rVV10 run on PtTe (space group R3̄m, No. 166), ε_biax = +0.8% in the (0001) plane (remark: without LO-TO splitting) finished: highest zone-center phonon frequency = 159 cm⁻¹ [experiment: PtTe (R-3m): highest zone-centre phonon 185.1 cm⁻¹ (film, Raman)]
PBEsol run on AlNiRuNb (space group F4̄3m, No. 216) (remark: without LO-TO splitting) finished: highest zone-center phonon frequency = 299 cm⁻¹
HSE06 run on Ti₂SiN (space group R3̄m, No. 166) (remark: without LO-TO splitting) finished: highest zone-center phonon frequency = 628 cm⁻¹
HSE06 run on ZnAu₃ (space group Pm3̄m, No. 221) (remark: without LO-TO splitting) finished: highest zone-center phonon frequency = 144 cm⁻¹
PBEsol run on Sn5S4Se (space group I4/mmm) (remark: without LO-TO splitting) finished: highest zone-center phonon frequency = 205 cm⁻¹
PBEsol run on Ca2MgO3 (space group Immm), at 3 GPa (remark: without LO-TO splitting) finished: highest zone-center phonon frequency = 479 cm⁻¹
SevenNet-0+D3(BJ) (machine-learned potential) run on BaLi₄P₂ (space group R3̄m, No. 166) (remark: without LO-TO splitting) finished: highest zone-center phonon frequency = 391 cm⁻¹
HSE06 run on CaS₃ (space group Aea2, No. 41), keeping the SrS₃ lattice (remark: without LO-TO splitting) finished: highest zone-center phonon frequency = 511 cm⁻¹